Simulation summary

| formula | symmetry | case | method | remark | result | measured |
|---|---|---|---|---|---|---|
| Ti₂NbCo₆Ni₃ | R3m, rhombohedral | +1% (112̄0) biaxial strain, out-of-plane dimension fixed | DFT-PBEsol | - | electronic density of states near the Fermi level (within about 0.4 eV) 1.162 states/eV per atom; strain energy per atom 3.913 meV atom⁻¹; average of the two in-plane principal stresses (tension taken as positive) 5.317 GPa | - |
| HfS₃ | P2₁/m, monoclinic | - | DFT (LDA) | - | volume 18.8 A^3/atom | - |
| Y₃AsS | P2₁/m, monoclinic | - | DFT-PBEsol | - | E_f -1.46 eV atom⁻¹ | - |
| GdPdBi | P4₂/mmc, tetragonal | - | DFT-PBEsol | - | volume 25.7 A^3/atom | - |
| Ca₂ZrO₄ | I4/mmm, tetragonal | - | RPA@r2SCAN | - | E_f -3.30 eV atom⁻¹ | - |
| Ir₂Co₇Ni | P3m1, trigonal | - | DFT (r2SCAN) | doubtful: it includes the strain energy of another functional's geometry | E_f 0.04 eV atom⁻¹ | - |
| Mn2CuCd | F-43m | on the lattice of Mn2CuIn | DFT (r2SCAN) | - | magnetic moment 0.03 μB/atom | - |
| Re2Pt2Se5Te3 | P3m1 | - | rVV10 | - | lattice parameter along the a axis 3.813 Å; c-axis length 22.60 Å; density 8.987 g/cm3; ⟨dNN⟩ 2.635 Å | - |
| NpI₃ | P6₃/m, hexagonal | - | PBEsol+U | not the ground state | electron effective mass 0.72 m₀ | - |
| Zr₂TiMoS₈ | P3̄m1, trigonal | - | HSE06+D3(BJ) | - | electronic density of states near the Fermi level (within about 0.4 eV) 0.129 states/eV per atom | - |
| KMgBiI₆ | P312, trigonal | ε_biax = +1.5% in the (0001) plane | DFT (r2SCAN) | doubtful | electron effective mass 1.11 m₀ | - |
| La₆As₂P₃Te | C2/m, monoclinic | - | DFT-PBEsol | - | volume 28.2 A^3/atom | - |
| pyrite-type SiO₂ | Pa3̄, cubic | - | DFT (r2SCAN) | - | volume 7.3 A^3/atom | SiO2 (P3221): volume 12.56 Å³/atom (diffraction) |
| Zn₇CuO₈ | P4/mmm, tetragonal | ε_biax = -2% in the (110) plane | SevenNet-l3i5 (machine-learned potential) | - | volume 9.9 A^3/atom | - |
| ZnAlInS₂Te₂ | C2, monoclinic | - | DFT-PBEsol | - | lowest zone-center optical phonon frequency (negative if imaginary) 56.09 cm^-1 | - |
| ordered PtGeTe₀.₅Se₀.₅ | P2₁, monoclinic | uniaxial strain ε = +1% along [010] | DFT-PBEsol | - | volume 19.4 A^3/atom | - |
| V₅Cr₃ | P4/mmm, tetragonal | uniaxial strain ε = +2% along [110] | rSCAN | - | R(589 nm) 58.17 %; refractive index at a wavelength of 589 nm 3.895; extinction coefficient at 589 nm 3.645; refractive index at a wavelength of 193 nm 0.589; extinction coefficient at 193 nm 2.385 | - |
| ordered CuCo₂Sn₀.₇₅Si₀.₂₅ | R3̄m, rhombohedral | at 8 GPa | vdW-DF2 | - | magnetic moment 0.01 μB/atom | - |
| ordered PbS₀.₂₅Se₀.₇₅ | C2/m, monoclinic | - | DFT (r2SCAN) | - | E_f -0.68 eV atom⁻¹ | - |
| Ba₂Cu₄Sn₃Bi | P4̄m2, tetragonal | - | DFT (r2SCAN) | doubtful | electronic density of states near the Fermi level (within about 0.2 eV) 0.517 states/eV per atom | - |
| Ti₄C₂SnPb | P2/m, monoclinic | - | hybrid DFT (HSE06) | - | E_f -0.72 eV atom⁻¹ | - |
| Sr₂MgAsPO₈ | R3m, rhombohedral | - | DFT (LDA) | - | computed bandgap 3.69 eV | - |
| NiO | Fm3̄m, cubic | ferromagnetic (111) sheets with alternating magnetization | DFT (LDA) | - | magnetic moment 0.00 μB/atom | - |
| Cs2ScAgF6 | Fm-3m | - | DFT (r2SCAN) | - | electron effective mass 0.60 m₀ | - |
| Cr7Si | I4/mmm | - | DFT-PBEsol | - | volume 11.2 A^3/atom | - |
| Co₂Ag₂Cu₃ | R3m, rhombohedral | at 3 GPa | DFT-PBEsol | - | volume 12.5 A^3/atom | - |
| Fe2Ru9Pd | P4/mmm | - | DFT (r2SCAN) | doubtful | density 11.58 g/cm3; ⟨dNN⟩ 2.644 Å; lattice parameter along the a axis 3.783 Å; c-axis length 11.30 Å; average of the 12 shortest interatomic distances from the Pd site 2.700 Å | - |
| BaCu₂InSe₃S | Cm, monoclinic | - | DFT-PBEsol | - | electronic density of states near the Fermi level (within about 0.2 eV) 0.359 states/eV per atom | - |
| Cd2HgZnSe4 | Ima2 | - | hybrid DFT (HSE06) | - | volume 27.6 A^3/atom | - |
| PdTe | Fm3̄m, cubic | +1.5% (001) biaxial strain, out-of-plane dimension fixed | optB88-vdW | - | lowest zone-center optical phonon frequency (negative if imaginary) 115.5 cm^-1 | - |
| Mn₈Ge | I4/mmm, tetragonal | +1.6% (001) biaxial strain, out-of-plane dimension fixed | PET-OMat-S (machine-learned potential) | - | strain energy per atom 3.266 meV atom⁻¹; average of the two in-plane principal stresses (tension taken as positive) 2.490 GPa | - |
| NaLa₂TlSe₄ | P2/m, monoclinic | - | hybrid DFT (HSE06) | - | computed minimum direct band gap 2.432 eV; hole eff. mass (directional harmonic avg.) 0.328 m₀ | - |